{"formula": "monoclinic InGa5PAs5", "sg": "Cm, #8", "case": "+3% biaxial strain in the (010) plane", "xc": "PBE", "average volume per atom [A^3/atom]": 25.3}
{"formula": "orthorhombic Ba2OBr2", "sg": "Ibam, #72", "xc": "MACE-MPA-0 (machine-learned potential)", "remark": "without LO-TO splitting", "highest optical phonon frequency at Γ [cm^-1]": 400}
{"formula": "Sr2CaZr2O7", "sg": "I4mm", "xc": "vdW-DF-cx", "average electron effective mass [m₀]": 0.52}
{"formula": "HfSiC2", "sg": "P3m1", "xc": "PW91", "calculated energy gap [eV]": 0.77}
{"formula": "trigonal In2Ga3AlAs6", "sg": "P3m1, #156", "xc": "PBEsol", "a-axis lattice constant [angstrom]": 4.106, "cell length c [angstrom]": 20.18, "volumetric mass density [g cm⁻³]": 5.159, "mean distance to the closest neighbouring atom [angstrom]": 2.480, "minimum first-shell coordination distance d_min of As [angstrom]": 2.444, "first-shell As bond distance (max.) [angstrom]": 2.628}
{"formula": "Se", "sg": "P3121", "case": "-2% uniaxial strain along [11-20]", "xc": "PBE+D3(BJ)", "mean transverse strain ε_trans [%]": 0.462}
{"formula": "rhombohedral BaHfNCl", "sg": "R3m, #160", "xc": "PBE", "calculated E_g (direct) [eV]": 0.164}
{"formula": "tetragonal LaNi2Ge2", "sg": "I4/mmm, #139", "case": "-0.5% uniaxial strain along [001]", "xc": "LDA", "DOS near E_F (about ±0.2 eV) [states/eV per atom]": 0.762}
{"formula": "tetragonal PbGeO2", "sg": "P4/nmm, #129", "xc": "PBE", "average electron effective mass [m₀]": 0.33}
{"formula": "monoclinic Ga2AlN3", "sg": "Cm, #8", "case": "+1.5% biaxial strain in the (001) plane", "xc": "PBE0@PBE", "calculated energy gap [eV]": 4.14, "experiment": "Ga2AlN3 (alloy, P63mc): band gap 4.09 eV (film, photoluminescence peak)"}
{"formula": "GaAl3S6", "sg": "R3", "case": "+1.6% biaxial strain in the (0001) plane", "xc": "HSE06+D3(BJ)", "calculated energy gap [eV]": 2.79}
{"formula": "rhombohedral Ge2C3", "sg": "R-3m, #166", "xc": "r2SCAN", "average volume per atom [A^3/atom]": 10.7}